magnesium monosulfide (space group P4<sub>2</sub>/mnm, No. 136) was studied in HSE06, where its volume equals 23.6 Å³/atom. In experiments on MgS (Fm-3m), the volume is 17.61 Å³/atom (diffraction).
Ti<sub>4</sub>RuAu (space group P4/mmm, No. 123) was studied in PBEsol, where its volume equals 15.6 Å³/atom.
Within r2SCAN, ordered SrPdGe<sub>0.5</sub>Si<sub>0.5</sub> (space group P4mm, No. 99) is found to have a volume of 23.3 Å³/atom.
Within CHGNet 0.3.0 (machine-learned potential), yttrium hypocarbide (space group R-3m, No. 166) is found to have a volume of 23.7 Å³/atom. As measured, it has a volume of 22.71 Å³/atom (diffraction).
Within r2SCAN, Zr<sub>3</sub>W<sub>2</sub> (space group I4/mmm, No. 139) is found to have a volume of 19.8 Å³/atom.
LaZn (space group Pm-3m) was studied in CHGNet 0.3.0 (machine-learned potential), where its volume equals 26.5 Å³/atom. Measurements on LaZn (Pm-3m) find a volume of 26.37 Å³/atom (diffraction).
La<sub>3</sub>CuTiS<sub>7</sub> (space group P6<sub>3</sub>, No. 173) was studied in HSE06, where its volume equals 22.9 Å³/atom.
Within LDA, Zn<sub>6</sub>CTeCl<sub>6</sub> (space group P4/mmm, No. 123) is found to have a volume of 18.3 Å³/atom.
trigonal potassium germanium fluoride (biaxially strained by +2.4% in the (0001) plane) was studied in PBEsol, where its volume equals 14.7 Å³/atom. Experimentally, unstrained K2GeF6 (P-3m1) has a volume of 14.13 Å³/atom (diffraction).
Within vdW-DF-C09, CaIr<sub>2</sub>In<sub>2</sub> (space group I4/mmm, No. 139) (uniaxially strained by +2% along [001]) is found to have a volume of 21.6 Å³/atom.
Within MACE-MPA-0+D3(BJ) (machine-learned potential), UCdO4 (space group R-3m) is found to have a volume of 12.8 Å³/atom. Experiment gives UCdO4 (Cmmm) a volume of 14.09 Å³/atom (diffraction).
Within r2SCAN, RuCo<sub>2</sub>NiRhAl<sub>5</sub> (space group Amm2, No. 38) is found to have a volume of 12.2 Å³/atom.
indium monoantimonide (space group P-6m2, No. 187) was studied in rev-vdW-DF2, where its volume equals 28.2 Å³/atom. Measurements on InSb (F-43m) find a volume of 33.98 Å³/atom (diffraction).
ordered Sb<sub>2</sub>S<sub>1.5</sub>SeTe<sub>0.5</sub> (space group P3m1, No. 156) was studied in MACE-MPA-0+D3(BJ) (machine-learned potential), where its volume equals 26.4 Å³/atom.
Ba<sub>2</sub>Lu<sub>2</sub>O<sub>5</sub> (space group P4/mmm, No. 123) was studied in WC, where its volume equals 16.9 Å³/atom.
Within AM05, SrB6 (space group Pm-3m) (-2.25% uniaxial strain along [110]) is found to have a volume of 10.3 Å³/atom.
Within HSE06, Cu2Ag3Sn (space group Cmmm) is found to have a volume of 16.7 Å³/atom.
UAs2 (space group Pnma) (+1.2% biaxial strain in the (100) plane) was studied in PBEsol, where its volume equals 20.8 Å³/atom. When unstrained UAs2 (P4/nmm) is measured, the volume is 21.15 Å³/atom (diffraction).
Within r2SCAN+D4, NaHSe (space group P4/nmm) is found to have a volume of 21.2 Å³/atom.
Within PBEsol, MnAu2In (space group Pmmm) is found to have a volume of 17.3 Å³/atom.
Within PBEsol, LiH2OCl (space group Pmma) is found to have a volume of 10.9 Å³/atom. In experiments on LiH2OCl (Cmcm), the volume is 11.26 Å³/atom (173 K, diffraction).
Hg3SeTe2 (space group Cc) was studied in r2SCAN, where its volume equals 33.5 Å³/atom.
TaNb<sub>2</sub>N<sub>3</sub> (space group Immm, No. 71) (under 1.5 GPa pressure) was studied in r2SCAN, where its volume equals 10.7 Å³/atom.
stannite Cu<sub>2</sub>CdSiTe<sub>4</sub> (space group I-42m, No. 121) (biaxially strained by -2.4% in the (110) plane) was studied in r2SCAN, where its volume equals 27.2 Å³/atom.
Within r2SCAN+D3(BJ), C<sub>10</sub>H<sub>6</sub>As<sub>4</sub>Se<sub>4</sub> (space group Fmmm, No. 69) is found to have a volume of 17.3 Å³/atom.
Within r2SCAN, BaCuPTe<sub>4</sub> (space group I-4, No. 82) is found to have a volume of 36.9 Å³/atom.
Pt<sub>7</sub>Al (space group Fm-3m, No. 225) (under 6 GPa pressure) was studied in PBEsol, where its volume equals 14.5 Å³/atom.
Ta<sub>6</sub>NiAs<sub>2</sub> (space group P-62m, No. 189) was studied in HSE06, where its volume equals 16.3 Å³/atom.
Within AM05, silver(II) sulphate (space group I-4, No. 82) is found to have a volume of 13.9 Å³/atom.
C<sub>23</sub>H<sub>25</sub>NO<sub>4</sub> (space group P-1, No. 2) (under 2 GPa pressure) was studied in optB88-vdW, where its volume equals 8.2 Å³/atom. When C23H25NO4 (P-1) at ambient pressure is measured, the volume is 9.66 Å³/atom (173 K, diffraction).
Within PET-OMat-S (machine-learned potential), Ag4TiTe4 (space group I-42m) is found to have a volume of 30.1 Å³/atom.
Within HSE06, Ta<sub>3</sub>Ni (space group Pm-3n, No. 223) is found to have a volume of 16.2 Å³/atom.